Simulation summary

Task: estimate the DD-r2SCANH result for tetragonal Bi1 Ca2 O1 Sb1 Sr2 (space group I4mm) (-2% uniaxial deformation along [001]).
Answer: calculated minimum direct energy gap 1.877 eV

Task: estimate the DFT-PBEsol result for orthorhombic As1 In5 N1 P3 (space group Imm2).
Answer: shear modulus (VRH average) 31.36 GPa, VRH Young's modulus 82.21 GPa, Hill-averaged Poisson ratio 0.311, empirically predicted hardness HV 4.735 GPa, polycrystalline P-wave velocity 4.631 km s⁻¹ and polycrystalline transverse sound velocity 2.426 km s⁻¹

Q: What does rVV10 give for monoclinic Ca1 I4 Sn1 (space group C2/m)?
A: The calculated minimum direct energy gap is 2.158 eV.

Task: estimate the DFT (r2SCAN) result for rhombohedral Ge3 Pb4 Si1 (space group R3m) (with the lattice vectors of Sn4SiGe3).
Answer: mean nearest-neighbour (NN) spacing 2.575 Å and mean Pb-site bond distance (CN = 4) 2.745 Å

Task: estimate the DFT-PBEsol result for Cs2NaRhF6 (space group Fm-3m).
Answer: volume 16.4 Å^3/atom

Task: estimate the hybrid DFT (HSE06) result for orthorhombic Au2 Cu1 Nb3 Zn6 (space group Cmmm) (remark: without LO-TO splitting).
Answer: top zone-centre optical mode 235 1/cm

Task: estimate the hybrid DFT (HSE06) result for rhombohedral Cr1 Cu1 Se2 (space group R3m).
Answer: magnetic moment per atom 0.75 μ_B/atom

Q: What does DFT (r2SCAN) give for rhombohedral Mo2 S3 Se3 Ti1 (space group R3) (with the lattice vectors of Zr2TiS3Se3)?
A: The largest single-site spin moment (m_max) is 1.616 μ_B.

Task: estimate the MACE-MPA-0 (machine-learned potential) result for rhombohedral Al1 Bi1 Hg2 O6 (space group R3).
Answer: c11 211.5 GPa, c12 102.9 GPa, c13 59.66 GPa, c33 124.4 GPa and c44 1.35 GPa

Q: What does HSE06+D3(BJ) give for alpha-Bi2Te3 (+3% uniaxial deformation along [11-20])?
A: The volume is 32.7 Å^3/atom.
When unstrained Bi2Te3 (R-3m) is measured, the volume is 33.95 Å³/atom (diffraction).

Q: What does MS1 give for tetragonal Ag1 Al3 Ba1 (space group I4mm)?
A: The formation enthalpy is -0.30 eV/atom.

Q: What does rev-vdW-DF2 give for cubic Cu3 Li1 S4 Ti1 (space group P-43m)?
A: The lowest optical phonon frequency at Γ (imaginary shown as negative) is 101.2 1/cm.

Task: estimate the HISS result for Zr3NbGa2N2 (space group P3m1) (on the lattice of Ti3NbGa2N2).
Answer: calculated E_gap 0.00 eV

Task: estimate the DFT (r2SCAN) result for CaAl2Se4 (space group I-4).
Answer: calculated minimum direct energy gap 3.727 eV

Q: What does WC give for tetragonal As1 Ba1 Fe2 P1 (space group I4mm) (remark: doubtful: it includes the strain energy of another functional's geometry)?
A: The formation enthalpy is -0.74 eV/atom.

Q: What does DFT-PBEsol give for tetragonal Li1 Te2 Y1 (space group P4/mmm)?
A: The elastic-constant Debye temperature TD is 240.4 K.

Q: What does evGW0@PBEsol give for cubic Cs6 O1 Te2 (space group Fm-3m)?
A: The calculated minimum direct energy gap is 2.973 eV.

Q: What does DFT-PBEsol give for hexagonal Al3 Cu3 Pt2 (space group P-62m) (remark: without LO-TO splitting)?
A: The top zone-centre optical mode is 395 1/cm.

Q: What does DFT-PBEsol give for hexagonal C2 N2 V1 Zr3 (space group P-6m2)?
A: The formation enthalpy is -1.22 eV/atom.

Task: estimate the WC result for cubic Bi1 Cu4 Pd1 (space group F-43m) (with the lattice vectors of PdCu4Sb).
Answer: calculated E_gap 0.00 eV

Task: estimate the DFT (r2SCAN) result for GaAl4As5 (space group Cm).
Answer: mh* (harmonic average over directions) 0.240 m_0

Q: What does MGGAC give for tetragonal Au2 Cu1 In1 (space group P4/mmm)?
A: The near-Fermi-level density of states (DOS, window half-width ≈ 0.2 eV) is 0.266 states/eV per atom and the average Fermi velocity is 12.22 10⁵ m/s.

Task: estimate the vdW-DF3-opt1 result for rhombohedral La1 S2 Y1 (space group R3m).
Answer: near-Fermi-level density of states (DOS, window half-width ≈ 0.2 eV) 0.296 states/eV per atom and average Fermi velocity 3.971 10⁵ m/s

Task: estimate the DFT (LDA) result for In2Ga2NSb3 (space group P3m1).
Answer: near-Fermi-level density of states (DOS, window half-width ≈ 0.2 eV) 0.198 states/eV per atom

Q: What does hybrid DFT (HSE06) give for trigonal Mg1 Pd3 Pt2 (space group P-3m1) (with the lattice vectors of MgPd3Ag2) (remark: without LO-TO splitting)?
A: The top zone-centre optical mode is 233 1/cm.

Q: What does DFT-PBEsol give for trigonal In3 Ni2 (space group P-3m1)?
A: The electrical resistivity at 300 K is 7.2 μΩ cm.

Q: What does DFT-PBEsol give for Ta2WMo (space group Fm-3m)?
A: The total EPC strength λ is 0.259 and the electron MFP at 300 K is 15.86 nm.

Q: What does PET-OMAD-S (machine-learned potential) give for tetragonal Pd1 Ta1 (space group P4/mmm)?
A: The volume is 15.7 Å^3/atom.

Task: estimate the r2SCAN+D3(BJ) result for tetragonal Ag2 S4 Sn1 Zn1 (space group I-42m) (remark: doubtful: it includes the strain energy of another functional's geometry).
Answer: formation enthalpy -0.52 eV/atom

Task: estimate the hybrid DFT (HSE06) result for wurtzite AlAs (space group P63mc) (-1.2% uniaxial strain along [0001]).
Answer: calculated E_gap 2.39 eV
Experimentally, unstrained AlAs (F-43m) has a band gap of 2.2 eV (298 K).

Q: What does DFT-PBEsol give for orthorhombic Cd3 Mg1 Se1 Te3 (space group Amm2)?
A: The polycrystalline transverse sound velocity is 1.604 km s⁻¹ and the elastic-constant Debye temperature TD is 168.6 K.

Task: estimate the DFT-PBEsol result for orthorhombic B2 Fe1 Mn1 (space group Amm2).
Answer: Hill-averaged Poisson ratio 0.242, polycrystalline P-wave velocity 8.778 km s⁻¹, polycrystalline transverse sound velocity 5.120 km s⁻¹ and elastic-constant Debye temperature TD 848.3 K